PBEsol predicts that Ni3In2Bi2 in C2/m (+1.2% biaxial strain in the (010) plane) has a lattice parameter a of 12.71 Å, a cell parameter along the b axis of 4.085 Å, a lattice constant c of 5.443 Å, a ρ of 10.18 g/cm3, a nearest-neighbor distance averaged over all atoms of 2.611 Å and a d_min(Ni–first shell) of 2.585 Å.
PBE predicts that Cs2ClBr in R-3m has a lattice parameter a of 5.110 Å, a lattice constant c of 25.09 Å, a ρ of 3.347 g/cm3 and a nearest-neighbor distance averaged over all atoms of 3.590 Å.
PBE+D3(BJ) predicts that SbVS4 in P-6m2 has a lattice parameter a of 3.344 Å, a lattice constant c of 11.90 Å, a ρ of 4.335 g/cm3 and a nearest-neighbor distance averaged over all atoms of 2.504 Å.
PBE predicts that MoW4Nb3 in Cmm2 (-1% equibiaxial strain in (001)) has a lattice parameter a of 3.180 Å, a cell parameter along the b axis of 4.500 Å, a lattice constant c of 18.55 Å, a ρ of 13.89 g/cm3, a nearest-neighbor distance averaged over all atoms of 2.746 Å and a d_min(W–first shell) of 2.733 Å.
PBEsol predicts that Nb4HfC2N3 in R3m (pressurized to 16 GPa) has a lattice parameter a of 3.084 Å, a lattice constant c of 37.91 Å, a ρ of 9.826 g/cm3, a nearest-neighbor distance averaged over all atoms of 2.169 Å, a d_min(N–first shell) of 2.152 Å and a longest N–neighbour distance in the first coordination sphere of 2.216 Å.
r2SCAN predicts that InPO4 in Pnma (-1.2% uniaxial strain along [010]) has a lattice parameter a of 8.957 Å, a cell parameter along the b axis of 6.844 Å, a lattice constant c of 4.840 Å, a ρ of 4.697 g/cm3, a nearest-neighbor distance averaged over all atoms of 1.621 Å and a d_min(In–first shell) of 2.064 Å. As measured, unstrained InPO4 (Cmcm) has a density of 4.9 g/cm³.
PBE gives spinel Cr2ZnSe4 (uniaxially strained by -2.4% along [111]) a lattice parameter a of 10.55 Å, a ρ of 5.487 g/cm3, a nearest-neighbor distance averaged over all atoms of 2.488 Å, a d_min(Cr–first shell) of 2.532 Å, a longest Cr–neighbour distance in the first coordination sphere of 2.539 Å and a mean transverse strain ε_trans of 0.700 %. Experiment gives unstrained Cr2ZnSe4 (cubic, Fd-3m) a = 10.443 Å. Experiment gives unstrained Cr2ZnSe4 (spinel, Fd-3m) a density of 5.49 g/cm³ (pycnometric).
PBE predicts that low-temperature lithium arsenate has a lattice parameter a of 6.335 Å, a cell parameter along the b axis of 5.446 Å, a lattice constant c of 5.029 Å, a ρ of 3.058 g/cm3, a nearest-neighbor distance averaged over all atoms of 1.817 Å and a d_min(Li–first shell) of 1.955 Å. In the lab, Li3AsO4 (Pmn21) shows a = 6.276 Å (powder X-ray diffraction, on the paper's own axes) and a density of 3.07 g/cm³ (orthorhombic, 288 K).
PBE+D3(BJ) predicts that ZrCl4 in P2/c (-1.5% uniaxial strain along [010]) has a lattice parameter a of 6.359 Å, a cell parameter along the b axis of 7.296 Å, a lattice constant c of 6.232 Å, a ρ of 2.832 g/cm3, a nearest-neighbor distance averaged over all atoms of 2.396 Å and a d_min(Zr–first shell) of 2.325 Å. In experiments on ZrCl4 (P2/c), a = 6.361, b = 7.407, c = 6.256 Å (X-ray diffraction, on the paper's own axes). In experiments on unstrained ZrCl4 (monoclinic, P2/c), the density is 2.803 g/cm³ (288 K).
PBE gives KGeAsBr2 in P-6m2 (pressurized to 1.5 GPa) a lattice parameter a of 4.410 Å, a lattice constant c of 9.291 Å, a ρ of 3.676 g/cm3, a nearest-neighbor distance averaged over all atoms of 2.747 Å and an average distance from the Br site to its first coordination shell of 2.728 Å.
r2SCAN predicts that Mo3Sb2 in R-3m (pressurized to 9 GPa) has a lattice parameter a of 5.675 Å, a lattice constant c of 19.87 Å, a ρ of 9.556 g/cm3, a nearest-neighbor distance averaged over all atoms of 2.718 Å, a d_min(Mo–first shell) of 2.665 Å and a longest Mo–neighbour distance in the first coordination sphere of 2.956 Å.
PBE predicts that SnMnCs2Te4 in Fddd (uniaxially strained by +1.2% along [010]) has a lattice parameter a of 6.794 Å, a cell parameter along the b axis of 16.03 Å, a lattice constant c of 26.10 Å, a ρ of 4.438 g/cm3, a nearest-neighbor distance averaged over all atoms of 3.078 Å and a d_min(Cs–first shell) of 3.987 Å. Experiment gives SnMnCs2Te4 (Fddd) a = 6.819, b = 15.063, c = 25.967 Å (diffraction, on the paper's own axes).
PBE+U predicts that Hf2NiO5 in Cmcm has a lattice parameter a of 4.006 Å, a cell parameter along the b axis of 10.26 Å and a lattice constant c of 10.41 Å.
PBE predicts that AlLuLa2O6 in R-3 (-0.75% equibiaxial strain in (0001)) has a lattice parameter a of 5.674 Å, a lattice constant c of 13.76 Å, a ρ of 7.479 g/cm3, a nearest-neighbor distance averaged over all atoms of 2.049 Å, a d_min(Lu–first shell) of 2.166 Å and a longest Lu–neighbour distance in the first coordination sphere of 2.166 Å.
PBE+U gives GdSmSe3 in Pnma a lattice parameter a of 7.760 Å, a cell parameter along the b axis of 4.130 Å and a lattice constant c of 16.16 Å.
r2SCAN predicts that AlInSb2 in P3m1 has a lattice parameter a of 4.486 Å, a lattice constant c of 7.404 Å, a ρ of 4.959 g/cm3 and a nearest-neighbor distance averaged over all atoms of 2.719 Å.
r2SCAN gives NiPtSi2 in Pmc21 a lattice parameter a of 3.444 Å, a cell parameter along the b axis of 5.812 Å, a lattice constant c of 5.382 Å, a ρ of 9.556 g/cm3, a nearest-neighbor distance averaged over all atoms of 2.317 Å and a d_min(Si–first shell) of 2.294 Å.
PBEsol predicts that PdNiGe2 in Pmn21 (+4.5% uniaxial strain along [001]) has a lattice parameter a of 3.358 Å, a cell parameter along the b axis of 5.601 Å, a lattice constant c of 6.260 Å, a ρ of 8.754 g/cm3, a nearest-neighbor distance averaged over all atoms of 2.418 Å and a d_min(Ni–first shell) of 2.425 Å.
r2SCAN gives LaPd2Sb2 in P4/nmm a lattice parameter a of 4.696 Å, a lattice constant c of 10.42 Å, a ρ of 8.606 g/cm3, a nearest-neighbor distance averaged over all atoms of 2.804 Å, a d_min(Sb–first shell) of 2.605 Å and a longest Sb–neighbour distance in the first coordination sphere of 2.694 Å. When it is measured, a = 4.568, c = 10.266 Å (polycrystal).
LDA predicts that layered MnLi2O3 in C2/m (pressurized to 6 GPa) has a lattice parameter a of 4.771 Å, a cell parameter along the b axis of 8.253 Å, a lattice constant c of 4.824 Å, a ρ of 4.331 g/cm3, a nearest-neighbor distance averaged over all atoms of 1.899 Å and a d_min(Mn–first shell) of 1.863 Å. Experiment gives MnLi2O3 (monoclinic C/2m, C2/m) at ambient pressure a density of 3.868 g/cm³ (powder, pycnometry). Experiment gives MnLi2O3 (monoclinic layered, C2/m) a = 4.926, b = 8.512, c = 5.022 Å (powder XRD, on the paper's own axes).
PBEsol gives GaIn4As5 in R3m (pressurized to 1 GPa) a lattice parameter a of 4.225 Å, a lattice constant c of 51.80 Å, a ρ of 5.620 g/cm3, a nearest-neighbor distance averaged over all atoms of 2.565 Å, a d_min(Ga–first shell) of 2.443 Å and a longest Ga–neighbour distance in the first coordination sphere of 2.541 Å.
PBE+U predicts that Li3NiB3O7 in P-1 has a lattice parameter a of 3.232 Å, a cell parameter along the b axis of 8.766 Å and a lattice constant c of 9.605 Å.
PBEsol predicts that RbLiMgF4 in P4/mmm has a lattice parameter a of 3.897 Å, a lattice constant c of 6.858 Å, a ρ of 3.073 g/cm3 and a nearest-neighbor distance averaged over all atoms of 2.114 Å.
PBEsol predicts that TiZrBa2O6 in Amm2 (+3% equibiaxial strain in (001)) has a lattice parameter a of 8.330 Å, a cell parameter along the b axis of 6.026 Å, a lattice constant c of 5.778 Å, a ρ of 5.837 g/cm3, a nearest-neighbor distance averaged over all atoms of 2.136 Å and a d_min(O–first shell) of 1.843 Å.